compound	space group	case	method	result	measured
ZrRhPt	P63/mmc	-	vdW-DF-cx	density of states within about 0.2 eV of the Fermi level 0.604 states/eV per atom	-
Zr3NbAl2C2	P3m1	-	HSEsol	density of states within about 0.2 eV of the Fermi level 0.260 states/eV per atom	-
ZrPd3Au2	Cmmm	+1% biaxial strain in the (001) plane	r2SCAN	density of states within about 0.2 eV of the Fermi level 0.323 states/eV per atom; energy relative to the unstrained cell 1.966 meV/atom; mean in-plane stress, positive in tension 1.885 GPa	-
MoCu2Au2	P-3m1	-	HSE06	density of states within about 0.2 eV of the Fermi level 0.448 states/eV per atom	-
L21 Co2FeAl	-	-1.2% uniaxial strain along [001]	PBEsol+SOC	density of states within about 0.2 eV of the Fermi level 0.308 states/eV per atom; largest spin moment on one atom 2.699 μB; largest orbital moment on one atom, in size 0.051 μB	CoFe0.5Al0.5 (Pm-3m): ordered moment 2.68 μB (film, 10 nm, for Fe, 300 K, XMCD sum rules)
half-Heusler MgPtSb	F-43m	+1% biaxial strain in the (110) plane, other dimensions held	LAK	density of states within about 0.2 eV of the Fermi level 0.404 states/eV per atom; mean Fermi velocity 8.231 10⁵ m/s; energy relative to the unstrained cell 2.730 meV/atom; mean in-plane stress, positive in tension 2.015 GPa	-
TiMoC	P31m	-	HSE12	density of states within about 0.2 eV of the Fermi level 0.343 states/eV per atom	-
BaAgN2	P4/mmm	on the lattice of BaAgO2	HSE12s+SOC	density of states within about 0.2 eV of the Fermi level 0.649 states/eV per atom; mean Fermi velocity 2.834 10⁵ m/s	-
BaRh2As	R-3m	on the lattice of BaRh2Sb	r2SCAN	density of states within about 0.2 eV of the Fermi level 0.380 states/eV per atom; mean Fermi velocity 4.171 10⁵ m/s; Drude plasma energy (mean over directions) 3.108 eV; Drude plasma energy (in the basal plane) 3.772 eV; Drude plasma energy (along c) 0.726 eV; resistivity times mean free path, ρλ (mean over directions) 28.56 10⁻¹⁶ Ω m²	-
YMn2Ga2C	P4/mmm	-	SCAN+rVV10	density of states within about 0.2 eV of the Fermi level 0.347 states/eV per atom; spin polarisation near the Fermi level 28.90 %; largest spin moment on one atom 2.984 μB	-
Mo3Ru	P4/mmm	on the lattice of Ta3Ru	PBEsol	density of states within about 0.2 eV of the Fermi level 1.290 states/eV per atom; mean Fermi velocity 3.090 10⁵ m/s; Drude plasma energy (mean over directions) 5.813 eV; Drude plasma energy (in the basal plane) 6.046 eV; Drude plasma energy (along c) 5.316 eV; resistivity times mean free path, ρλ (mean over directions) 5.922 10⁻¹⁶ Ω m²	-
D022 TaPt3	I4/mmm	-	r2SCAN+SOC	density of states within about 0.2 eV of the Fermi level 0.368 states/eV per atom	-
Hf2Co	P-3m1	-	optB88-vdW	density of states within about 0.2 eV of the Fermi level 1.166 states/eV per atom	-
Ti2TaSi6	C222	-	N12-SX	density of states within about 0.2 eV of the Fermi level 0.217 states/eV per atom	-
Zn7Al	P-6m2	-	HISS+SOC	density of states within about 0.2 eV of the Fermi level 0.135 states/eV per atom	-
Hf2ZnN	P63/mmc	-	WC	density of states within about 0.2 eV of the Fermi level 0.401 states/eV per atom	-
Ta2Co3Cu	R-3m	-	HSE06	density of states within about 0.2 eV of the Fermi level 0.340 states/eV per atom	-
Cs2KRuH6	Fm-3m	-	LDA	density of states within about 0.2 eV of the Fermi level 0.741 states/eV per atom; spin polarisation near the Fermi level -99.97 %; shear modulus (Hill average) 14.85 GPa; Young's modulus (Hill average) 37.61 GPa; elastic constant C11 44.32 GPa; elastic constant C12 18.03 GPa	-
NbO	Pm-3m	at 10 GPa	AM05	density of states within about 0.2 eV of the Fermi level 0.371 states/eV per atom	-
GeTe2	I4/mmm	on the lattice of SnTe2	r2SCAN+SOC	density of states within about 0.2 eV of the Fermi level 0.450 states/eV per atom	-
ZrS	P4/nmm	+2% biaxial strain in the (001) plane	HSE03	density of states within about 0.2 eV of the Fermi level 0.542 states/eV per atom; mean in-plane stress, positive in tension 4.733 GPa	-
TiCo2Pt	P4/mmm	-2.25% biaxial strain in the (001) plane, other dimensions held	LDA (VWN)	density of states within about 0.2 eV of the Fermi level 1.006 states/eV per atom; mean Fermi velocity 2.712 10⁵ m/s; largest spin moment on one atom 0.000 μB	-
Ti3AgGa2	P4/mmm	-	r2SCAN+D3(BJ)	density of states within about 0.2 eV of the Fermi level 0.831 states/eV per atom	-
LaPt2Ge2	I4/mmm	on the lattice of LaNi2Ge2	r2SCAN+rVV10+SOC	density of states within about 0.2 eV of the Fermi level 0.579 states/eV per atom	-